First-principles data

PBEsol predicts that Sr4ZnIn in P4/mmm (+2.4% strain along [001], no Poisson relaxation) has a density of states within about 0.2 eV of the Fermi level of 0.796 states/eV per atom, an energy relative to the unstrained cell of 2.188 meV/atom and a uniaxial stress, positive in tension of 0.696 GPa. PBEsol predicts that Au5Sn in R32 has a volume of 18 Å³ per atom. In experiments on it, the volume is 17.88 Å³/atom (diffraction). HSE06 gives CdTl2SiSe4 in I-42m a calculated band gap of 1.4 eV. r2SCAN+rVV10 gives CaSn4S5 in Immm a formation energy of -0.9 eV per atom. rev-vdW-DF2 gives NiIn4 in Pm-3m a formation energy of 0.0 eV per atom. r2SCAN predicts that TiNb2Al9 in Fmmm has a formation energy of -0.5 eV per atom. HSE06 predicts that VWNbRu in F-43m (remark: doubtful: it includes the strain energy of another functional's geometry) has a formation energy of -0.1 eV per atom. HSE06 predicts that BaCdLa2O5 in Immm (at the lattice parameters of BaMgLa2O5) has a calculated smallest direct gap of 3.747 eV. RPA@r2SCAN gives yttrium dicarbide in P6/mmm (remark: doubtful: it includes the strain energy of another functional's geometry) a formation energy of 0.7 eV per atom. Experimentally, YC2 (I4/mmm) has a formation enthalpy of -27 kcal/mol (298 K). LDA gives ScNiAs in F-43m (at the lattice parameters of ScPdAs) a magnetic moment of 0.0 μB per atom. PBEsol predicts that RbCsPtF6 in P312 has a formation energy of -2.1 eV per atom. PET-OMat-S (machine-learned potential) predicts that NbTi3Sb2P2 in P3m1 (+3% uniaxial deformation along [0001]) (remark: without LO-TO splitting) has a highest zone-center phonon of 405 cm⁻¹. LDA gives TiReSSe3 in P3m1 a volume of 19 Å³ per atom. r2SCAN-L predicts that H6S2IBr in R3m (remark: doubtful: it includes the strain energy of another functional's geometry) has an energy of mixing from H3SBr and H3SI in the R3m structure of 2.341 meV/atom. PBEsol predicts that CaCdHgF6 in Imm2 has a static dielectric constant of 9. PET-OMAD-S (machine-learned potential) gives Pt2CuZn in I4/mmm a bulk modulus of 195 GPa. r2SCAN predicts that CaAg4P2 in Cmmm (+1.6% biaxial strain in the (001) plane) has a lattice constant a of 4.203 Å, a lattice constant b of 15.33 Å, a lattice constant c of 4.052 Å, a density of 6.788 g/cm³, a mean distance to the nearest neighbour of 2.599 Å and a shortest distance from Ag to its first shell of neighbours of 2.641 Å. LDA predicts that TiTaGe2 in Pmmm has a formation energy of -0.3 eV per atom. MACE-MPA-0 (machine-learned potential) predicts that La2YO3 in P-3m1 has a formation energy of -3.0 eV per atom. DD-RSH-CAM gives InB3N4 in Cm (ε_biax = +1% in the (001) plane) a calculated band gap of 2.3 eV. r2SCAN+D3(BJ)-ATM predicts that In5SnBi3Te in P1 has a volume of 37 Å³ per atom. r2SCAN gives MgZnS2 in Pmn21 a volume of 22 Å³ per atom. r2SCAN gives Hf3ZrN4 in Pmm2 a formation energy of -1.9 eV per atom. r2SCAN predicts that Nb4B2SnTe in P-6m2 has a density of states within about 0.2 eV of the Fermi level of 0.378 states/eV per atom. revTPSS predicts that BaLuPd2P2 in P-3m1 (at the lattice parameters of BaLaPd2P2) has a density of states within about 0.2 eV of the Fermi level of 0.233 states/eV per atom. PBEsol gives CaRhGe3 in I4mm (remark: without LO-TO splitting) a highest zone-center phonon of 260 cm⁻¹. SOGGA gives MgHfNi2 in Fm-3m a density of states within about 0.2 eV of the Fermi level of 0.656 states/eV per atom, a mean Fermi velocity of 5.155 10⁵ m/s, a shear modulus (Hill average) of 59.99 GPa, a Young's modulus (Hill average) of 157.6 GPa, an elastic constant C11 of 197.8 GPa and an elastic constant C12 of 112.5 GPa. LDA gives ruthenium dioxide in P42/mnm (ε_biax = -2.25% in the (001) plane) a volume of 10 Å³ per atom. Measurements on unstrained RuO2 (P42/mnm) find a volume of 10.45 Å³/atom (diffraction). PBEsol predicts that γ-sodium aluminate has a lowest optical phonon at the zone centre (negative if imaginary) of 58.59 cm⁻¹, a mean lattice thermal conductivity at 300 K of 4.656 W/(m K), a lattice thermal conductivity across the c axis at 300 K of 4.055 W/(m K), a lattice thermal conductivity along the c axis at 300 K of 5.857 W/(m K) and a mean lattice thermal conductivity at 300 K with a single isotope of each element of 4.657 W/(m K). r2SCAN predicts that diyttrium carbide electride in R-3m (ε_biax = +1.6% in the (0001) plane) has a density of states within about 0.2 eV of the Fermi level of 0.788 states/eV per atom, a mean Fermi velocity of 2.106 10⁵ m/s, an energy relative to the unstrained cell of 6.933 meV/atom and a mean in-plane stress, positive in tension of 2.946 GPa. r2SCAN+D3(BJ) predicts that CaMg2WO6 in R3 has a volume of 11 Å³ per atom. PBEsol gives Sr6AsP3 in Cm a formation energy of -1.1 eV per atom.